Task: estimate the r2SCANh result for CaWO4 (I41/a).
Answer: electronic permittivity 3.47
Experiment gives CaWO4 (I41/a) an electronic permittivity of 3.65 (scheelite, in the basal plane).

Q: What does B3LYP give for monoclinic MoO2?
A: The calculated band gap is 0.64 eV.

Task: estimate the DD-r2SCANH with spin-orbit coupling result for Cu1 La1 O1 Te1 (P4/nmm, no. 129) (on the r2SCAN structure).
Answer: calculated band gap 2.12 eV
Experimentally, it has a band gap of 2.4 eV (indirect).

Q: What does AM05 give for strontium boride (SrB6) (Pm-3m, no. 221)?
A: The lattice constant a is 4.174 Å.
As measured, it has a = 4.2 Å (CaB6 type (D21)).

Q: What does r2SCANh give for Ba3 Er2 P4 S16 (Pbcn, no. 60) (on the r2SCAN structure) (remark: 4f levels left out)?
A: The calculated band gap is 3.38 eV.

Q: What does B3LYP give for P2 Se6 Sn2 (P21/c, no. 14) (remark: it relaxed far from the starting structure)?
A: The calculated least direct gap is 2.85 eV.
In experiments on it, the band gap is 1.73 eV (single crystal).

Q: What does DFT (PBEsol) give for C15 NbCr2?
A: The net moment is 0.00 μB per atom.

Q: What does r2SCAN0 give for SrSn2Se4 (Fdd2) (on the r2SCAN+rVV10 structure) (remark: it relaxed far from the starting structure)?
A: The calculated band gap is 2.67 eV.

Q: What does r2SCAN+D4 give for inverse spinel NiFe2O4 (Imma, no. 74) (remark: the highest of several in any direction; with HSE06's ε∞)?
A: The LO phonon at Γ is 697 cm⁻¹.

Task: estimate the LAK result for L12 LiAl3.
Answer: isotropic shear modulus 54.9 GPa, isotropic Young's modulus 133 GPa, isotropic Poisson's ratio 0.212, elastic constant C11 162 GPa, elastic constant C12 34.9 GPa and elastic constant C13 34.9 GPa

Task: estimate the SCAN result for monoclinic HfO2 (P21/c).
Answer: calculated band gap 4.44 eV
Measurements on it find a band gap of 5.7 eV (monoclinic).

Q: What does HSE06+D3 give for CdSb (Pbca)?
A: The elastic constant C33 is 84.9 GPa, the elastic constant C44 is 15.2 GPa and the elastic constant C66 is 26.4 GPa.

Q: What does vdW-DF2 give for body-centered cubic Mo?
A: The elastic constant C33 is 400 GPa, the elastic constant C44 is 88.5 GPa and the elastic constant C66 is 88.5 GPa.
Experiment gives it a C44 of 109 GPa (bcc, single crystal, 300 K).

Task: estimate the vdW-DF3-opt2 result for beryl (Be3Al2Si6O18).
Answer: energy of formation -2.98 eV per atom
When it is measured, the formation enthalpy is -9007 kJ/mol, or -3.2188 eV/atom (beryl, 298 K).

Q: What does HSE06 hybrid DFT give for platinum silicide (Pt2Si) (I4/mmm, no. 139)?
A: The lattice constant a is 3.945 Å and the lattice constant c is 5.899 Å.
In the lab, it shows a = 3.933, c = 5.91 Å (α, ZrH2 type, at 34 at.% Si).

Task: estimate the LAK result for fcc Ca (Fm-3m).
Answer: net moment 0.00 μB per atom

Q: What does HSE06, corrected for spin-orbit coupling give for Cl1 In1 S4 Sb2 (C2/m, no. 12)?
A: The energy of formation is -0.51 eV per atom.

Q: What does vdW-DF3-opt2 give for lacunar spinel AlV4S8 (F-43m, no. 216)?
A: The energy of formation is -1.10 eV per atom.

Task: estimate the optB86b-vdW result for barium tantalum oxide (Ba5Ta4O15) (P-3m1, no. 164).
Answer: lattice constant a 5.796 Å and lattice constant c 11.816 Å
As measured, it has a = 5.776, c = 11.82 Å (5H).

Q: What does optB88-vdW give for intermetallic Ce3Pd3Bi4 (I-43d, no. 220)?
A: The longitudinal speed of sound is 3.44 km/s, the transverse speed of sound is 1.78 km/s and the Debye temperature is 201 K.

Q: What does PBEsol, harmonic, on the crystal relaxed again in that give for Ag2WO4 (Pnn2) (remark: without LO-TO splitting)?
A: The top optical phonon is 864 cm⁻¹.
Measurements on Ag2WO4 (Fd-3m) find a highest zone-centre phonon of 912 cm⁻¹ (powder, micro-Raman).

Q: What does RPBE give for Cs1 H1 O1 (Cmc21, no. 36)?
A: The volume is 27.9 Å³ per atom.

Task: estimate the DFT-LDA result for C16 Zr2Ni.
Answer: longitudinal speed of sound 4.73 km/s, transverse speed of sound 1.84 km/s and Debye temperature 237 K
When it is measured, the longitudinal speed of sound is 4.3 km/s (tetragonal CuAl2-type, 300 K, ultrasonic sound velocity), the transverse speed of sound is 1.801 km/s (tetragonal CuAl2-type, 300 K, ultrasonic sound velocity) and the Debye temperature is 221 K (calorimetric, ac calorimetry).

Q: What does HSE06 hybrid DFT give for orthorhombic Bi2S3 (on the r2SCAN+rVV10 structure)?
A: The calculated least direct gap is 2.01 eV.
As measured, Bi2S3 (Pnma) has a smallest direct gap of 1.7 eV (electrodeposited film).

Task: estimate the LC-ωPBE result for chalcopyrite CuAlTe2 (on the r2SCAN+rVV10 structure).
Answer: calculated band gap 6.50 eV
Measurements on it find a band gap of 2.06 eV.

Task: estimate the r2SCAN+D4 result for rhodochrosite (MnCO3) (R-3c, no. 167).
Answer: calculated least direct gap 3.47 eV

Q: What does r2SCAN meta-GGA give for hcp Os?
A: The longitudinal speed of sound is 5.97 km/s, the transverse speed of sound is 3.53 km/s and the Debye temperature is 482 K.
In the lab, Os (P63/mmc) shows a longitudinal speed of sound of 5750 m/s (polycrystal, 293 K), a transverse speed of sound of 3340 m/s, or 3.34 km/s (hcp) and a Debye temperature of 467 K (compiled low-temperature limit).

Q: What does revTPSS give for thorium sulfide (Th2S3) (Pnma, no. 62)?
A: The lattice constant a is 10.871 Å, the lattice constant b is 3.923 Å and the lattice constant c is 10.803 Å.
In experiments on it, a = 10.99, b = 3.96, c = 10.85 Å (diffraction, on the paper's own axes).

Q: What does rVV10 give for zinc-blende ZnSe (F-43m, no. 216)?
A: The lattice constant a is 5.763 Å.
In experiments on ZnSe (F-43m), a = 5.666 Å (zincblende (B3)).

Q: What does DFT (PBE) give for cubic Fe3O4?
A: The bulk modulus is 170 GPa.
Measurements on it find a bulk modulus of 187 GPa (spinel).

Q: What does r2SCAN+D3 give for Heusler Co2MnGe?
A: The spin moment of Co is 1.04 μB and the spin moment of Mn is 3.15 μB.
In experiments on it, the ordered moment is 0.93 μB (for Co, XMCD) and the ordered moment is 3.61 μB (for Mn, spin moment, neutron scattering).

Task: estimate the r2SCAN0 result for zinc-blende CuCl.
Answer: elastic constant C33 58.8 GPa, elastic constant C44 14.7 GPa and elastic constant C66 14.7 GPa
In the lab, it shows a C44 of 14.5 GPa (sphalerite, 300 K).